Crystal  Space group  Case  Theory  Remark  Electron effective mass [m_e]  observed
monoclinic ordered Mg0.25Cd0.25Zn0.5O  Pm  under biaxial strain of -0.8% in the (001) plane  PBE  -  0.17  -
orthorhombic CsO3Cl  Pmn21  -  LDA  -  1.32  -
InGa2AlO6  R3  +1.5% uniaxial strain along [0001]  PBEsol  -  0.25  -
orthorhombic ordered FeTa0.5Nb0.5O4  Imm2  -  PBEsol  not the ground state; doubtful: the gap is so narrow that the bands may be inverted  2.75  -
LiNbO3-type MgTiO3  R3c  -  PBE+U  -  1.86  -
SnS2  -  sheet  PBEsol  -  0.37  -
tetragonal PbSrHf2O6  I-42m  -  r2SCAN  doubtful  0.47  -
cubic Ca6BiSbN2  Fm-3m  -  r2SCAN  -  0.20  -
monoclinic ordered WS1.25Se0.75  Pm  under biaxial strain of +1% in the (001) plane  r2SCAN  -  0.43  -
rhombohedral InGaZnO4  R3m  -  PBEsol  -  0.19  InGaZnO4 (R-3m): electron mass 0.2 m_e (Seebeck coefficient against carrier density)
PbHgSSe  P3m1  -  mBJ  -  0.21  -
trigonal La2YSc3O9  P-3m1  -  PBE  -  0.72  -
GaY2BN4  Cm  -  LDA  -  0.34  -
GeSc2Sb2Te7  P3m1  -  rev-vdW-DF2  doubtful  2.00  -
tetragonal YSc2In3N6  I4mm  -  r2SCAN  -  0.35  -
cubic K2NbSbO6  Fm-3m  -  PBE  -  0.34  -